Calculated properties

formula; symmetry; case; method; remark; result; experiment
V₂MoAl; Immm, orthorhombic; -; vdW-DF-cx; -; average DOS within approximately ±0.4 eV of the Fermi level 1.078 states/eV per atom; -
AuAg₂Sn; P3m1, trigonal; -; HSEsol+SOC; -; "average DOS within approximately ±0.2 eV of the Fermi level 0.301 states/eV per atom; Fermi-surface average of vF 10.25 10⁵ m/s"; -
BaLaPd₂Ga₂; P-3m1, trigonal; -; SCAN+rVV10; -; average DOS within approximately ±0.2 eV of the Fermi level 0.722 states/eV per atom; -
Sc₃Co; P6₃/mmc, hexagonal; in the Sc₃Sn lattice; PET-OMat-S (machine-learned potential); without LO-TO splitting; highest-frequency Γ mode without LO–TO splitting 245 cm^-1; -
In₄PTe₃; Pm-3m, cubic; -; WC; -; average DOS within approximately ±0.4 eV of the Fermi level 0.338 states/eV per atom; -
MgAs₂; I4₁22, tetragonal; P = 1 GPa; GGA-PBEsol; -; "lowest optical-branch frequency at the BZ center (negative for an imaginary mode) 72.27 cm^-1; Tr(κL)/3 at room temperature 3.621 W m⁻¹ K⁻¹; κL perpendicular to c at room temperature 2.987 W m⁻¹ K⁻¹; c-axis component of the lattice thermal conductivity tensor at room temperature 4.889 W m⁻¹ K⁻¹; average κL at room temperature (isotopically pure) 3.640 W m⁻¹ K⁻¹"; -
Au₂CdZn₃AlGaS₈; P1, triclinic; -; GGA-PBEsol; -; "polycrystalline shear wave velocity 2.175 km/s; Debye temperature from elastic wave velocities 265.8 K"; -
In₃GaSe₂S₂; R3m, rhombohedral; uniaxial strain ε = +3% along [11-20]; HSE06+D3(BJ); -; V/N 26 Å3/atom; -
Ti₂Pt₂Ag₂InAl; P-4m2, tetragonal; -; MACE-MPA-0 (machine-learned potential); -; formation energy per atom -0.5 eV/atom; -
Hg₅SSeTe₃; Cm, monoclinic; -; r2SCAN meta-GGA; -; V/N 32 Å3/atom; -
Fr₃CsPt₂H₄; Amm2, orthorhombic; -; HSE06 hybrid DFT; -; V/N 28 Å3/atom; -
Al₇As₂Sb₅; R3m, rhombohedral; uniaxial strain ε = -2% along [11-20]; r2SCAN meta-GGA; -; V/N 27 Å3/atom; -
MgScS₂; R-3m, rhombohedral; -; HSE06 hybrid DFT; -; computed Eg 0.0 eV; -
Zn2HgAsI3; Pm; -; DFT-LDA; -; lowest optical-branch frequency at the BZ center (negative for an imaginary mode) 24.21 cm^-1; -
CsYSeTe; R3m, rhombohedral; -; HSE06 hybrid DFT; -; computed Eg 2.3 eV; -
AuIn2; Fm-3m; -; GGA-PBEsol; -; V/N 23 Å3/atom; volume 22.91 Å³/atom (diffraction)